- HfGeO4 (I41/a), +1.2% biaxial strain in the (001) plane: AM05 strain energy 4.402 meV/atom, average in-plane stress (σxx + σyy)/2 (tensile > 0) 5.670 GPa
- La3Zn2Sn (P4/mmm, no. 123), at the lattice parameters of La3Zn2Al: SCAN DOS within ~0.2 eV of EF 0.845 states/eV per atom
- ScTaO4 (C2/c), -1.2% biaxial strain in the (001) plane: r2SCAN computed bandgap 4.3 eV
- SiSn (Cm), at 1.5 GPa: r2SCAN cell volume per atom 26 Å^3/atom
- Cu2C4N2H4IBr (P1, no. 1): r2SCAN+D4 (remark: doubtful: it includes the strain energy of another functional's geometry) mixing energy relative to CuC2NH2Br and CuC2NH2I in the P-1 structure 3.245 meV/atom
- TaAu (P4/nmm, no. 129), under uniaxial strain of +2.4% in the [100] direction: PBEsol (remark: without LO-TO splitting) highest phonon wavenumber at q = 0 (without LO–TO splitting) 182 cm-1
- TiSnSe4 (C2/m, no. 12), (100) plane strained biaxially by +2.4%: HSEsol+SOC computed bandgap 0.0 eV
- WC-type ZrS: OFR2 DOS within ~0.4 eV of EF 0.182 states/eV per atom
- β-Cu2HgI4, under uniaxial strain of -3% in the [001] direction: GFN1-xTB (tight binding) lowest optical-branch frequency at the BZ center (negative for an imaginary mode) 55.38 cm-1
- Cd3HgSTe3 (P3m1, no. 156), under uniaxial strain of -1% in the [11-20] direction: PET-MAD-S 1.6 (machine-learned potential) (remark: without LO-TO splitting) highest phonon wavenumber at q = 0 (without LO–TO splitting) 262 cm-1
- Cs2PuBrCl5 (Cm, no. 8): PBEsol ρ 4.369 g/cc, mean nearest-neighbour distance 2.832 angstrom, a 12.91 angstrom, b-axis lattice constant 7.412 angstrom, c-axis length 6.091 angstrom, lattice angle β of the conventional cell 90.75 deg
- ordered Hg0.25Cd0.75Se (P-43m, no. 215), at the lattice parameters of HgZn3Se4: r2SCAN-L computed Eg (direct) 0.774 eV
- dolomite-type BaB2SnO6, -1.5% (0001) biaxial strain, out-of-plane dimension fixed: r2SCAN+SOC computed Eg (direct) 5.099 eV
- L12 TiPt3 (Pm-3m, no. 221): PET-OMat-S (machine-learned potential) (remark: without LO-TO splitting) highest phonon wavenumber at q = 0 (without LO–TO splitting) 168 cm-1
- ordered Ba0.25Sr0.75O (Pm-3m, no. 221), (001) plane strained biaxially by +1%: PBEsol (remark: without LO-TO splitting) highest phonon wavenumber at q = 0 (without LO–TO splitting) 299 cm-1
- Mo2Ru3Ni (P-6m2, no. 187), +6.75% [11-20]/[1-100] shear strain: SevenNet-l3i5 (machine-learned potential) strain energy 7.297 meV/atom, shear component of the stress tensor 2.448 GPa
- TaNO (C2/m), +1.2% biaxial strain in the (100) plane: HSE06 computed Eg (direct) 3.507 eV [measured: unstrained TaNO (C2/m): smallest direct gap = 2.59 eV (powder, optical)]
- VHfNbC3 (P-3m1, no. 164): PBEsol (remark: without LO-TO splitting) highest phonon wavenumber at q = 0 (without LO–TO splitting) 705 cm-1
- MnRuSn4 (I422, no. 97): mBEEF magnetic moment per atom 0.6 μB per atom
- CsKHgO2 (I4mm, no. 107): r2SCAN lowest optical-branch frequency at the BZ center (negative for an imaginary mode) 41.94 cm-1
- Ba2Rh (Fm-3m, no. 225), at the lattice parameters of Sr2Rh: r2SCAN lowest optical-branch frequency at the BZ center (negative for an imaginary mode) 84.73 cm-1
- PtAg5 (P4/mmm, no. 123): HSE06 computed bandgap 0.0 eV
- B2 VRu (Pm-3m, no. 221): r2SCAN cell volume per atom 13 Å^3/atom [measured: volume = 13.37 Å³/atom (diffraction)]
- Zr6Ta3Ir2Rh (Cmmm, no. 65): r2SCAN cell volume per atom 19 Å^3/atom